DFT results

HfNi5 (F-43m) / HSE / formation energy per atom -0.32 eV atom⁻¹
ordered InSe0.75S0.25 (P6_3mc), substitutional As impurity at the S site, on 1 of 6 sublattice sites / r²SCAN+D3(BJ) / substitution energy E_sub 1.83 eV
NiAsS (nickel arsenide sulfide) (P2_13), neutral antisite Ni on the As sublattice, relative to the pure elements, supercell of 24 atoms / r²SCAN+rVV10 / ΔE_f 1.44 eV
SrV3O7 (Pmmn), substitutional Fe impurity at the vanadium site (10-fold site), on 1 of 12 sublattice sites / GGA-PBEsol / substitution energy E_sub 3.61 eV
Hf2SSe3 (Pmn21), sheet, 1 layer / LDA / effective mass of electrons 0.33 m_0
Sc4TiIn5 (P4/mmm), (110) surface, 8.8 Å film / GGA-PBEsol / electron work function 3.84 eV
Sc3Au2Zn4 (C2/m) / GGA-PBEsol / N(E) within ~0.4 eV of E_F 0.625 states/eV per atom
CaCoF5 (C2/c) / PBEsol+SOC (remark: not the ground state) / max. atomic spin moment m_s 3.103 μ_B / largest magnitude of the atomic orbital moment μ_L 0.147 μ_B
Pd2Au (I4/mmm), substitutional Ga impurity at the Au site, on 1 of 9 sublattice sites / HSE (remark: doubtful) / substitution energy E_sub -1.82 eV
Au4InSn2Sb (Pmm2) / r²SCAN / formation energy per atom -0.09 eV atom⁻¹
La5YAs6 (C2/m), neutral vacant As site (site 1 of 2), simulation box of 36 atoms / r²SCAN+SOC / N(E) within ~0.4 eV of E_F 0.247 states/eV per atom
In6P2As3Sb (P3m1), substitutional Sn impurity at the P site (site 1 of 2), on 1 of 6 sublattice sites / LDA (remark: doubtful: it includes the strain energy of another functional's geometry) / substitution energy E_sub 0.44 eV
NaAcTe2 (R-3m), (11-20) face, 7.1 Å thick layer / HSE / computed lowest direct bandgap 1.800 eV
Pt3NiAl5 (P3m1), (11-20) face, 6.2 Å thick layer / HSE / N(E) within ~0.2 eV of E_F 0.389 states/eV per atom
LaPdP (P6_3/mmc), (11-20) face, 4.2 Å thick layer / HSE / computed E_gap 1.18 eV
AlNbO4 (P21212), (010) surface, 4.9 Å film / HSE / ionization potential 7.61 eV
ZrTi2In5 (I4/mmm), neutral vacant Ti site, simulation box of 32 atoms / HSE / N(E) within ~0.4 eV of E_F 0.394 states/eV per atom
Cd3ZnS3Se (Amm2), neutral antisite S on the Se sublattice, relative to the pure elements, supercell of 32 atoms / HSE / ΔE_f -0.20 eV
MoRu5 (P-6m2), W substituting for Mo, 25% W / r²SCAN+SOC / N(E) within ~0.4 eV of E_F 0.872 states/eV per atom
IrAg2Zn6 (C2/m) / r²SCAN / formation energy per atom -0.14 eV atom⁻¹
Rh2Pt5 (C2/m) / PET-OMat-S (machine-learned potential) / lowest q = 0 optical phonon frequency ν_opt (minus sign if imaginary) 86.40 cm⁻¹
Na3Ba3AsSb2, (10-10) film, about 7 Å thick (on the ordered crystal's own axes), with Ca for the outermost Ba / HSE12 / computed lowest direct bandgap 0.786 eV
ordered Sn0.25Si0.25Ge0.5 (C222), neutral antisite Sn on the Ge sublattice (site 1 of 2), relative to the pure elements, supercell of 24 atoms / AM05 (remark: doubtful: it includes the strain energy of another functional's geometry) / ΔE_f 0.34 eV
NaLiZnSe2 (C2/m), (110) face, 3.8 Å thick layer / GGA-PBEsol / surface energy 0.34 J m⁻²
H3Sn2PCO3Cl2 (P-1), substitutional Ge impurity at the P site, on 1 of 4 sublattice sites / r²SCAN+rVV10 (remark: doubtful: it includes the strain energy of another functional's geometry) / substitution energy E_sub 3.73 eV
Al6S2OSe6 (Imm2) / GGA-PBEsol / mixing energy relative to Al2SSe2 and Al2OSe2 in the Imm2 structure 0.907 meV per atom / direction-averaged hole mass m_h (harmonic mean) 1.984 m_0
Au2Sn3 (R-3c), substitutional Cd impurity at the Au site, on 1 of 12 sublattice sites / HSE / N(E) within ~0.4 eV of E_F 0.374 states/eV per atom
Rh3Cu (P-6m2), neutral antisite Rh on the Cu sublattice, 36-atom supercell, Cu-rich conditions / PET-OMat-S (machine-learned potential) / ΔE_f -0.12 eV
Nb2W (I4/mmm), (001) face, 4.9 Å thick layer / HSE (remark: doubtful) / N(E) within ~0.2 eV of E_F 0.727 states/eV per atom
GeSb2Se4 (R3m), neutral Se interstitial, 28-atom cell, from the pure elements / rev-vdW-DF2 / ΔE_f 1.62 eV
wolframite-type nickel(II) molybdate / B3LYP / computed largest energy gap near the Fermi level 2.963 eV / computed HOMO-LUMO gap 2.963 eV / max. atomic spin moment m_s 1.678 μ_B [experimental value: band gap = 1.7 eV (polycrystal, 295 K, optical reflectance edge); NiMoO4 (C2/m): ordered moment = 1.62 μB (for Ni, 1.5 K, neutron powder diffraction)]
CdAs2 (cadmium diarsenide) (P4_12_12), (001) face, 15.4 Å thick layer / PET-OMAD-S (machine-learned potential) / surface energy 0.32 J m⁻²